DFT results

r2SCAN predicts that TiMoVN3 (Imm2) has an atomic volume of 9.5 Å³/atom.
MACE-MPA-0 (machine-learned potential) predicts that Fe<sub>2</sub>Co<sub>2</sub>PdPtMnNi (R3m) (at 12 GPa) has an atomic volume of 12.1 Å³/atom.
r²SCAN+rVV10 predicts that Mn<sub>3</sub>Ir (P6<sub>3</sub>/mmc) (-2.25% uniaxial strain along [1-100]) has an atomic volume of 11.2 Å³/atom.
PET-OMat-S (machine-learned potential) predicts that In2Al4NP5 (Cm) (-0.75% uniaxial strain along [100]) has an atomic volume of 20.6 Å³/atom.
r2SCAN gives Zn<sub>2</sub>SiO<sub>4</sub> (Fd-3m) an atomic volume of 9.6 Å³/atom. When Zn2SiO4 (R-3) is measured, the volume is 12.42 Å³/atom (diffraction).
PBE+U predicts that CsCoO<sub>2</sub> (Cmce) has an atomic volume of 20.0 Å³/atom.
PET-OMat-S (machine-learned potential) predicts that Ti<sub>3</sub>Mo<sub>3</sub>Al<sub>2</sub>C<sub>4</sub> (P3m1) (at 10 GPa) has an atomic volume of 11.9 Å³/atom.
r2SCAN predicts that Ca<sub>3</sub>Hf<sub>3</sub>Cd<sub>2</sub>C<sub>2</sub> (P-4m2) has an atomic volume of 21.2 Å³/atom.
PBE predicts that CSi<sub>11</sub> (C2) has an atomic volume of 18.4 Å³/atom.
PET-OMAD-S (machine-learned potential) predicts that ordered CdSe<sub>0.5</sub>Te<sub>0.5</sub> (P3m1) (at 2 GPa) has an atomic volume of 29.9 Å³/atom.
PET-OMAD-S (machine-learned potential) gives Mg4As2O9 (P-3c1) an atomic volume of 10.0 Å³/atom.
PET-OMAD-S (machine-learned potential) gives MgGeN<sub>2</sub> (P2<sub>1</sub>/c) (+2% biaxial strain in the (010) plane) an atomic volume of 12.7 Å³/atom.
MACE-MPA-0 (machine-learned potential) gives ordered PbS<sub>0.6</sub>Te<sub>0.4</sub> (R-3m) (-0.8% biaxial strain in the (0001) plane) an atomic volume of 30.2 Å³/atom.
rigid-ion Morse (force field) gives MgZn5O6 (Cm) (+2.4% biaxial strain in the (001) plane) an atomic volume of 11.8 Å³/atom.
Stillinger-Weber (force field) gives Cd2SSe (P3m1) an atomic volume of 26.2 Å³/atom.
LDA gives rock-salt YSe (Fm-3m) an atomic volume of 22.4 Å³/atom. When it is measured, the volume is 23.76 Å³/atom (diffraction).